DFT results

compound & symmetry & system & theory & modulus of rigidity (G) [GPa] & Young's modulus [GPa] & observed \\
\hline
Sr3WO6 & P21/c & - & r2SCAN & 54 & 140 & - \\
Mg7NiO8 & P4/mmm & - & r2SCAN+U & 132 & 315 & - \\
Ba2PbGe2 & P4/mbm & - & r2SCAN & 20 & 51 & - \\
orthorhombic Cs$_2$CuTaSe$_4$ & Fddd & - & r2SCAN & 5 & 15 & - \\
cubic HfTiN$_2$ & Fd-3m & - & r2SCAN & 177 & 437 & - \\
LiAl5S8 & I-4m2 & - & r2SCAN & 27 & 69 & - \\
orthorhombic AlSb (aluminum antimonide) & Pbam & - & r2SCAN+rVV10 & 27 & 69 & AlSb (F-43m): shear modulus 31.9 GPa, Young's modulus 83 GPa (polycrystal, 298 K) \\
monoclinic CaV$_2$O$_6$ (calcium metavanadate) & C2/c & - & r2SCAN+U & 17 & 43 & - \\
monoclinic gadolinium molybdate & - & - & r2SCAN & 29 & 78 & - \\
cubic Sr$_3$SbO & Pm-3m & - & r2SCAN+rVV10 & 29 & 73 & - \\
monoclinic GeSe$_2$ (germanium diselenide) & P2$_1$/c & - & r2SCAN+rVV10 & 8 & 21 & GeSe2 (amorphous): shear modulus 11 GPa, Young's modulus 27.5 GPa \\
triclinic KCa$_3$GaAl$_2$Ge$_3$O$_{14}$ & P1 & - & r2SCAN+rVV10 & 43 & 112 & - \\
monoclinic CoRh$_2$O$_4$ (cobalt rhodite) & P2$_1$/m & - & r2SCAN+U & 61 & 165 & - \\
rhombohedral BeTi$_3$B$_6$O$_{16}$ & R3m & - & r2SCAN+U & 135 & 334 & - \\
PtIrTe2 & R3m & - & r2SCAN+D4 & 23 & 62 & - \\
rhombohedral KBO$_2$ (potassium metaborate) & R-3c & - & r2SCAN & 15 & 41 & - \\
rhombohedral V$_4$Mn$_3$Al & R3m & non-spin-polarized & r2SCAN & 94.1 & 248 & - \\
monoclinic Cu$_2$Zn$_3$(AsO$_4$)$_3$ & C2/c & - & r2SCAN+U & 39 & 106 & - \\
triclinic Ca$_3$Mn$_2$W$_2$O$_{12}$ & P1 & - & r2SCAN+U & 79 & 199 & - \\
Rb7Na3Er4GeF24 & R3 & - & r2SCAN+rVV10 & 18 & 48 & - \\
rhombohedral Bi$_8$Te$_9$ & R-3m & - & r2SCAN+rVV10 & 19 & 47 & - \\
orthorhombic Ca$_4$Cu$_5$O$_{10}$ & Cmme & - & r2SCAN+U & 45 & 119 & - \\
monoclinic MgTi$_2$N$_3$ & C2/m & - & r2SCAN & 192 & 458 & - \\
rhombohedral CeCmO$_4$ & R-3m & - & r2SCAN & 37 & 104 & - \\